Task: estimate the HSEsol result for LaOBr [P213].
Answer: calculated band gap 5.82 eV
Measurements on LaOBr (P4/nmm) find an optical gap of 5.35 eV (powder, diffuse reflectance edge).

Q: What does HSE06 give for trigonal AmCmO₃ [#156]?
A: The calculated band gap is 2.91 eV.

Q: What does HSE06 give for ScVO4 [Cmcm]?
A: The calculated band gap is 4.63 eV.
In experiments on ScVO4 (I41/amd), the optical gap is 3.49 eV (77 K, lowest band of the luminescence excitation spectrum).

Q: What does r2SCAN+rVV10 give for MnRhP [P4/nmm]?
A: The calculated band gap is 0.00 eV.

Q: What does r2SCAN+rVV10 give for orthorhombic cadmium(II) sulfate [#63]?
A: The calculated band gap is 3.84 eV.

Task: estimate the HSE06 result for orthorhombic Bi₂CdRa₂ [#72].
Answer: calculated band gap 0.60 eV

Q: What does r²SCAN give for monoclinic TaLiSiO₅ [#15]?
A: The calculated band gap is 4.34 eV.

Task: estimate the HSE06 result for orthorhombic NaSiON [#29].
Answer: calculated band gap 5.64 eV

Q: What does r²SCAN give for monoclinic FeMn₃Zr₂ [#5]?
A: The calculated band gap is 0.00 eV.

Q: What does r2SCAN+rVV10 give for rhombohedral Ta₄As₂Te₃ [#160]?
A: The calculated band gap is 0.00 eV.

Task: estimate the DD-r2SCANH result for hexagonal lithium fluoride [#194].
Answer: calculated band gap 15.71 eV
Experimentally, LiF (Fm-3m) has a band gap of 13.6 eV (direct).

Task: estimate the HSE06 with spin-orbit coupling result for monoclinic platinum(IV) sulfide [#14].
Answer: calculated band gap 2.40 eV
Measurements on PtS2 (P-3m1) find a band gap of 0.95 eV.

Q: What does HSE06 give for tetragonal AgRbSe [#129]?
A: The calculated band gap is 1.43 eV.

Task: estimate the HSE06 result for orthorhombic MoRb₂S₃ [#63].
Answer: calculated band gap 1.24 eV

Q: What does HSE06 give for monoclinic NbHf₂O₅N [#9]?
A: The calculated band gap is 4.04 eV.

Task: estimate the HSE06 result for monoclinic Ba₂NaTe₃ [#12].
Answer: calculated band gap 1.21 eV

Q: What does DD-r2SCANH with spin-orbit coupling give for orthorhombic CdNa₂Se₂ [#62]?
A: The calculated band gap is 2.69 eV.

Task: estimate the HSE06 result for orthorhombic LaBaS₂Cl [#62].
Answer: calculated band gap 2.81 eV

Q: What does r2SCANh give for tetragonal ZnLi₂O₂ [#122]?
A: The calculated band gap is 3.75 eV.

Q: What does PBE0 give for tetragonal ThK₂F₆ [#139]?
A: The calculated band gap is 8.25 eV.

Task: estimate the r2SCAN+rVV10 result for SrTh2I6 [C2/m].
Answer: calculated band gap 0.48 eV

Task: estimate the r²SCAN result for CaMnSi [P4/nmm].
Answer: calculated band gap 0.11 eV

Task: estimate the r²SCAN result for Li3Ni3In2 [Pn-3m].
Answer: calculated band gap 0.00 eV

Q: What does HSE06 give for hexagonal Cu₄K₂S₃ [#193]?
A: The calculated band gap is 1.08 eV.

Task: estimate the evGW0 result for orthorhombic beryllium silicon nitride [#26].
Answer: calculated band gap 7.42 eV

Q: What does HSE06 give for Pb5Te4Se [I4/mmm]?
A: The calculated band gap is 0.86 eV.

Task: estimate the r2SCAN0 result for MgZrF6 [R-3].
Answer: calculated band gap 10.58 eV

Q: What does HSE06 give for orthorhombic In₄NaBr₅ [#38]?
A: The calculated band gap is 1.91 eV.

Q: What does an optimally tuned hybrid give for rhombohedral Mg₂H₁₃B₃ [#155]?
A: The calculated band gap is 9.84 eV.

Q: What does HSE06 give for monoclinic dicesium molybdate [#12]?
A: The calculated band gap is 6.15 eV.

Task: estimate the HSE06 result for rhombohedral dimanganese trioxide [#148].
Answer: calculated band gap 2.20 eV
Experiment gives Mn2O3 (ζ, perovskite, P-1) a band gap of 0.45 eV (direct).

Q: What does DD-RSH-CAM with spin-orbit coupling give for orthorhombic potassium plumbate [#36]?
A: The calculated band gap is 4.25 eV.